{"compound": "Cs₅AgAs₂", "space_group": "R3̄m", "method": "r2SCAN+rVV10", "volume [Å³/atom]": 39.1}
{"compound": "Li₃Fe₃O₈", "space_group": "C2/m", "method": "r2SCAN+U", "volume [Å³/atom]": 9.8}
{"compound": "Hf₆CoZn₂", "space_group": "P6̄2m", "method": "r2SCAN", "volume [Å³/atom]": 19.0}
{"compound": "K₃NdV₂O₈", "space_group": "P2₁/m", "method": "r2SCAN", "volume [Å³/atom]": 15.8}
{"compound": "SrNi₃Zn₉", "space_group": "C2/m", "method": "r2SCAN", "volume [Å³/atom]": 14.6}
{"compound": "Y₈GaAl₂", "space_group": "C2/m", "method": "r2SCAN", "volume [Å³/atom]": 28.1}
{"compound": "Ti₄RhCu", "space_group": "P4/mmm", "method": "r2SCAN", "volume [Å³/atom]": 15.3}
{"compound": "Ta2Ni", "space_group": "Fmmm", "method": "r2SCAN", "volume [Å³/atom]": 15.4, "expt.": "Ta2Ni (I4/mcm): volume = 15.55 Å³/atom (diffraction)"}
{"compound": "CsLu(SeO4)2", "space_group": "P-3", "method": "r2SCAN", "volume [Å³/atom]": 18.7}
{"compound": "Ti10Ni9Sb10", "space_group": "P1", "method": "r2SCAN", "volume [Å³/atom]": 17.6}
{"compound": "Ag₂Hg₃US₆", "space_group": "C2/m", "method": "r2SCAN+rVV10", "volume [Å³/atom]": 23.1}
{"compound": "La₇CoAu₂", "space_group": "C2/c", "method": "r2SCAN", "volume [Å³/atom]": 29.1}
{"compound": "C₅H₃NO₃S", "space_group": "Pna2₁", "method": "r2SCAN+rVV10", "volume [Å³/atom]": 11.3, "expt.": "volume = 11.80 Å³/atom (100 K, diffraction)"}
{"compound": "Y₆Ag₂N", "space_group": "P2₁/c", "method": "r2SCAN", "volume [Å³/atom]": 25.0}
{"compound": "Ra₆Se₅S", "space_group": "C2/m", "method": "r2SCAN+rVV10", "volume [Å³/atom]": 38.8}
{"compound": "VCrP", "space_group": "P6̄2m", "method": "r2SCAN", "volume [Å³/atom]": 11.8}
{"compound": "C₁₄H₁₄CdO₈", "space_group": "P1̄", "method": "r2SCAN+rVV10", "volume [Å³/atom]": 9.2}
{"compound": "Hf₂NbAg", "space_group": "P4/mmm", "method": "r2SCAN", "volume [Å³/atom]": 19.8}
{"compound": "TlSc₂I₆", "space_group": "C2/m", "method": "r2SCAN+rVV10", "volume [Å³/atom]": 40.1}
{"compound": "Pr₂Zn₃Ge₆", "space_group": "Cmcm", "method": "r2SCAN", "volume [Å³/atom]": 19.9, "expt.": "volume = 19.79 Å³/atom (293 K, diffraction)"}
{"compound": "PbMn₂O₆", "space_group": "P3̄1m", "method": "r2SCAN+U", "volume [Å³/atom]": 10.7}
{"compound": "NaLiHgO₂", "space_group": "P3m1", "method": "r2SCAN", "volume [Å³/atom]": 12.6}
{"compound": "Ge₂SiSe₆", "space_group": "C2/c", "method": "r2SCAN+rVV10", "volume [Å³/atom]": 26.7}
{"compound": "Fr₂LiPuBr₆", "space_group": "Fm3̄m", "method": "r2SCAN+U", "volume [Å³/atom]": 35.9}
{"compound": "NaAgMgI₄", "space_group": "Imma", "method": "r2SCAN+rVV10", "volume [Å³/atom]": 34.2}
{"compound": "Ba₄Nb₂₅O₄₀", "space_group": "P2/m", "method": "r2SCAN", "volume [Å³/atom]": 13.1}
{"compound": "C₇H₂ClF₃O₂", "space_group": "P2₁/c", "method": "r2SCAN+rVV10", "volume [Å³/atom]": 11.4}
{"compound": "ScZrPd₂", "space_group": "P4/mmm", "method": "r2SCAN", "volume [Å³/atom]": 18.3}
{"compound": "AgCr₂PaO₈", "space_group": "I4̄m2", "method": "r2SCAN", "volume [Å³/atom]": 13.3}
{"compound": "Mg₆Rh₅Au", "space_group": "Cmmm", "method": "r2SCAN", "volume [Å³/atom]": 15.1}
{"compound": "Ba₄As₃", "space_group": "I4̄3d", "method": "r2SCAN+rVV10", "volume [Å³/atom]": 34.8}
{"compound": "BaPd₃Si₂", "space_group": "C2/m", "method": "r2SCAN", "volume [Å³/atom]": 19.1}